Computed values

With HSE06 hybrid DFT, we obtain for ordered Sc0.5In0.5N [P3m1] a calculated band gap of 2.4 eV.
With r2SCAN meta-GGA, we obtain for tetragonal CsO2 [I4/mmm] (+2% biaxial strain in the (001) plane, other dimensions held) a mean distance to the nearest neighbour of 1.871 Å.
Calculations on SmCrSn3 [P6_3/mmc] with DFT (PBE) yield a formation energy of -0.2 eV per atom.
Calculations on Sr3VMnO8 [R3m] with HSE06 hybrid DFT yield a calculated band gap of 3.4 eV.
With PET-MAD-S 1.6 (machine-learned potential), we obtain for hafnium germanate (HfGeO4) [Pmn2_1] (under biaxial strain of +0.8% in the (001) plane) an energy relative to the unstrained cell of 0.624 meV/atom and a mean in-plane stress, positive in tension of 0.707 GPa.
Calculations on CaCu5-type YCo5 with DFT (PBE) yield a density of 7.723 g/cm³, a mean distance to the nearest neighbour of 2.497 Å, a lattice constant a of 4.913 Å, a lattice constant c of 3.945 Å and a mean distance from the Y site to its 18 nearest neighbours of 3.046 Å. Measurements on YCo5 (P6/mmm) find a density of 7.69 g/cm³ (hexagonal) and a = 4.935, c = 3.964 Å.
Calculations on WMoSSe3 [P3m1] with PBE+D3(BJ) yield a lattice constant a of 3.246 Å, a lattice constant c of 25.20 Å, a density of 7.924 g/cm³, a mean distance to the nearest neighbour of 2.490 Å, a shortest distance from S to its first shell of neighbours of 2.413 Å and a longest distance from S to its first shell of neighbours of 2.419 Å.
With PBE+U, we obtain for Ba5Co2BiO10 [Cm] a largest spin moment on one atom of 2.890 μB.
With PET-OMat-S (machine-learned potential), we obtain for Al3V3P8 [R3] a volume of 22 Å³ per atom.
With MACE-MPA-0+D3(BJ) (machine-learned potential), we obtain for BST 50/50 (BaSrTi2O6) [Fm-3m] a bulk modulus of 181 GPa.
With GW (G₀W₀@PBE), we obtain for BAlAs2 [P-4m2] a calculated smallest direct gap of 1.379 eV.
With PET-MAD-S 1.6 (machine-learned potential), we obtain for Sn2GePb [R3m] (remark: without LO-TO splitting) a highest zone-center phonon of 203 cm⁻¹.
With PBEsol+D3(BJ), we obtain for elemental antimony (Sb) [Pm-3m] a mean Fermi velocity of 16.08 10⁵ m/s.
Calculations on WMoTe4 [P-6m2] with r2SCAN+rVV10 yield a volume of 26 Å³ per atom.
Calculations on sulvanite-type copper tantalum sulfide with PET-MAD-S 1.6 (machine-learned potential) yield a volume of 21 Å³ per atom.
With optB88-vdW, we obtain for HfSiC2 [P3m1] a calculated smallest direct gap of 0.841 eV.